Simulation summary

When cubic KBaYWO6 (space group F-43m) is calculated with DFT (r2SCAN), the mean atomic volume is 14.5 Å3/atom.
When stannite Cu2CdSnS4 (space group I-42m) (+1.2% uniaxial strain along [100]) is calculated with hybrid DFT (HSE06), the mean atomic volume is 21.6 Å3/atom.
We ran LDA+SOC on tetragonal BiCuSeO (space group P4/nmm) (at 6 GPa) and found that its mean atomic volume is 15.6 Å3/atom.
We ran PET-OMat-S (machine-learned potential) on rhombohedral VFe4AlPb2 (space group R-3m) and found that its mean atomic volume is 14.2 Å3/atom.
We ran SCAN+rVV10 on rhombohedral ScSnSbTe4 (space group R3m) (+1% uniaxial strain along [0001]) and found that its mean atomic volume is 31.5 Å3/atom.
When kotulskite (PdTe) (space group P63/mmc) (+2.4% biaxial strain in the (10-10) plane) is calculated with DFT (PBEsol), the mean atomic volume is 21.4 Å3/atom. As measured, unstrained PdTe (P63/mmc) has a volume of 21.17 Å³/atom (diffraction).
When KRhS2 (space group R-3m) is calculated with DFT (r2SCAN), the mean atomic volume is 23.5 Å3/atom.
When La2MnFeO6 (space group R-3) is calculated with HISS, the mean atomic volume is 11.7 Å3/atom.
We ran rev-vdW-DF2 on rhombohedral CaCd2ZnSe4 (space group R3m) (at 2 GPa) and found that its mean atomic volume is 27.8 Å3/atom.
When trigonal Hf2TiSiC4 (space group P3m1) (at 2 GPa) is calculated with DFT (PBEsol), the mean atomic volume is 13.5 Å3/atom.
We ran hybrid DFT (HSE06) on monoclinic YScSeS (space group Pm) and found that its mean atomic volume is 20.7 Å3/atom.
We ran PET-MAD-S 1.6 (machine-learned potential) on cubic TiPtSi (space group F-43m) (-0.5% biaxial strain in the (001) plane) and found that its mean atomic volume is 16.8 Å3/atom.